| Crystal | Space group | Case | experiment | Functional | Remark | Result |
|---|---|---|---|---|---|---|
| C20H17ClN2O4 | P1 | - | - | SCAN | - | calculated min. direct gap 3.575 eV |
| BeCdHgSe3 | P3m1 | lattice parameters set to BeCdHgS3 values | - | HSE06 | - | calculated min. direct gap 1.525 eV |
| MgO8P2Sn | C2/m | +0.5% biaxial strain parallel to (010) | - | B3PW91 | - | calculated min. direct gap 5.212 eV |
| HfS4Se2Ti2 | P-3m1 | lattice parameters set to HfZr2S4Se2 values | - | PBEsol | - | calculated min. direct gap 0.301 eV |
| alpha-N4Si3 | P31c | +3.6% [0001]/[11-20] shear strain | unstrained N4Si3 (P31c): optical gap 5.6 eV (powder, diffuse reflectance edge) | DD-r²SCANH | - | calculated min. direct gap 7.166 eV |
| 4H-CSi | - | input structure: variant 2 in space group P63mc | CSi (3C, F-43m): smallest direct gap 6.0 eV (298 K) | B3LYP | - | calculated min. direct gap 5.030 eV |
| Ba2I6Sr | P-62m | uniaxial ε_[11-20] = +1.6%, ε_⊥ = 0 | - | r2SCAN | - | calculated min. direct gap 3.294 eV |
| InNa4S8ScY2 | C2/m | +1% biaxial strain parallel to (100) | - | HSE06 | - | calculated min. direct gap 2.186 eV; median optical transition energy 6.808 eV |
| Br6Cs2Te | Fm-3m | lattice parameters set to Cs2TeI6 values | - | HSE06 | - | calculated min. direct gap 3.246 eV; elastic modulus C11 4.59 GPa; elastic modulus C12 0.08 GPa; elastic modulus C44 -0.56 GPa |
| S3Zr | P21/m | -1.5% uniaxial deformation along [001] | unstrained S3Zr (ZrSe3 type, P21/m): smallest direct gap 2.57 eV (single crystal, E perpendicular to b, optical absorption) | r²SCAN+rVV10 | - | calculated min. direct gap 1.518 eV |
| Si | C2/m | +3.6% biaxial strain parallel to (010) | unstrained Si (Fd-3m): smallest direct gap 3.4 eV (298 K, at Γ) | evGW@r²SCAN | - | calculated min. direct gap 1.667 eV |
| C6H12N2PdS4 | P-1 | -3% biaxial strain parallel to (100) | - | TASK | - | calculated min. direct gap 2.767 eV |
| KS2Y | R-3m | - | - | r²SCAN+SOC | - | calculated min. direct gap 3.392 eV |
| Y2ScGaN4 | Cmmm | - | - | PBE0 | - | calculated min. direct gap 2.358 eV |
| RhSSb | Pmn21 | - | - | MS-PBEl | doubtful: the gap is so narrow that the bands may be crossed or inverted | calculated min. direct gap 0.995 eV |
| C5H5Cl3Zr | P21/m | at 1.5 GPa | - | rVV10 | - | calculated min. direct gap 3.211 eV |
| P2SnZn | Aem2 | - | P2SnZn (I-42d): band gap 1.67 eV (295 K, band-to-band photoluminescence) | evGW0@r²SCAN | - | calculated min. direct gap 1.360 eV |
| CdPb4S2Se3 | R-3m | lattice parameters set to Pb4MgS2Se3 values | - | HSE12s+SOC | - | calculated min. direct gap 0.370 eV; directional harmonic mean hole mass ⟨1/m_h*⟩⁻¹ 0.123 m_0 |
| WMoO6 | R3m | -1.5% biaxial strain in the (0001) plane, other dimensions held | - | PBEsol | - | calculated min. direct gap 1.858 eV |
| C17H13F3O5S | P-1 | at a pressure of 0.5 GPa | - | DD-r²SCANH | - | calculated min. direct gap 3.707 eV |
| S2Sb4Se3Te | Pm | - | - | PBEsol+D3(BJ)+SOC | doubtful: the gap is so narrow that the bands may be crossed or inverted | calculated min. direct gap 0.079 eV |
| AlF6La | Fm-3m | - | - | AM05 | - | calculated min. direct gap 6.594 eV |
| BrCsF6 | R-3m | - | - | r2SCAN | - | calculated min. direct gap 4.205 eV |
| BaF10Ga2Sr | C2 | - | - | HSE06 | - | calculated min. direct gap 8.236 eV |
| Mg2O3Sn | P2/m | - | - | HSE06 | - | calculated min. direct gap 0.453 eV; median optical transition energy 3.347 eV |
| C7H5Br2NO2 | P-1 | - | - | SG4 | - | calculated min. direct gap 2.744 eV |
| Mg2Zn3S2Se3 | Imm2 | - | - | B3LYP | - | calculated min. direct gap 3.127 eV |
| Al4CaMg4N8Sr | P1 | - | - | SOGGA11 | - | calculated min. direct gap 2.725 eV |
| S3SeSnW | R3m | - | - | HISS | - | calculated min. direct gap 1.550 eV |
| HgMg3Se8Zn4 | P3m1 | -2% biaxial strain parallel to (0001) | - | HSE06 | - | calculated min. direct gap 1.498 eV; energy difference ΔE with respect to the unstrained lattice 6.822 meV/atom; ⟨σ_∥⟩ (tension positive) -2.135 GPa |
| orthorhombic tridymite (O2Si) | C2221 | +0.8% biaxial strain parallel to (010) | unstrained O2Si (P42/mnm): optical gap 8.75 eV (single crystal, 290 K, optical absorption threshold) | DSH | - | calculated min. direct gap 10.62 eV |
| N2Zn3 | P63/mmc | - | N2Zn3 (cubic anti-bixbyite, Ia-3): optical gap 1.31 eV (film, optical transmittance and reflectance) | HSE06 | - | calculated min. direct gap 0.489 eV |